* Rb$_{4}$Pa$_{3}$Si$_{4}$O$_{17}$ in #12: DFT (r2SCAN) formation energy -3.17 eV atom⁻¹
* Ta$_{4}$MoRh in #123: DFT (r2SCAN) formation energy -0.28 eV atom⁻¹
* Pt$_{2}$AuIn in #139: DFT (r2SCAN) formation energy -0.35 eV atom⁻¹
* K$_{3}$Mg$_{2}$PaSe$_{6}$ in #12: r²SCAN+rVV10 formation energy -1.57 eV atom⁻¹
* SrPd$_{2}$F$_{8}$ in #12: DFT (r2SCAN) formation energy -2.17 eV atom⁻¹
* La$_{6}$Mg$_{23}$Sb in #225: DFT (r2SCAN) formation energy -0.22 eV atom⁻¹
* C$_{12}$H$_{14}$O$_{2}$S in #2: r²SCAN+rVV10 formation energy -0.16 eV atom⁻¹
* YNiAl$_{4}$ in #63: DFT (r2SCAN) formation energy -0.58 eV atom⁻¹; vs lab value: formation enthalpy = -327 kJ/mol (high-temperature direct synthesis calorimetry)
* Nd$_{2}$CoGe$_{2}$ in #12: DFT (r2SCAN) formation energy -0.71 eV atom⁻¹
* Ca$_{3}$Au$_{4}$Zn$_{7}$ in #12: DFT (r2SCAN) formation energy -0.51 eV atom⁻¹
* hodgkinsonite (Zn$_{2}$MnSiO$_{4}$(OH)$_{2}$): r²SCAN+U formation energy -1.99 eV atom⁻¹
* VCrRh in P4/nmm: DFT (r2SCAN) formation energy -0.20 eV atom⁻¹
* V$_{4}$AlSn in #65: DFT (r2SCAN) formation energy -0.20 eV atom⁻¹
* Cs$_{2}$CaCrI$_{6}$ in #12: r²SCAN+U+rVV10 formation energy -1.46 eV atom⁻¹
* Li$_{3}$Nd$_{2}$YSe$_{6}$ in #12: DFT (r2SCAN) formation energy -1.93 eV atom⁻¹
* BaNi$_{5}$Ge$_{3}$ in #63: DFT (r2SCAN) formation energy -0.40 eV atom⁻¹
* Ba$_{2}$Zn$_{3}$In$_{5}$ in #115: DFT (r2SCAN) formation energy -0.41 eV atom⁻¹
* TlHgScF$_{6}$ in #149: DFT (r2SCAN) formation energy -2.82 eV atom⁻¹
* C$_{15}$H$_{20}$Cl$_{2}$NRh in #11: r²SCAN+rVV10 formation energy -0.16 eV atom⁻¹
* Fe$_{3}$Al in #194: DFT (r2SCAN) formation energy -0.14 eV atom⁻¹; vs lab value: Fe3Al (Fm-3m): formation enthalpy = -78 kJ/mol (assessed experimental data)
* ordered Zr$_{0.5}$Ti$_{0.5}$Si$_{2}$ in #38: DFT (r2SCAN) formation energy -0.59 eV atom⁻¹
* RhSi$_{2}$ in #64: DFT (r2SCAN) formation energy -0.49 eV atom⁻¹
* La$_{4}$Ni$_{2}$In$_{5}$ in #10: DFT (r2SCAN) formation energy -0.50 eV atom⁻¹
* Li2Sr3Si2 in Pbcm: DFT (r2SCAN) formation energy -0.39 eV atom⁻¹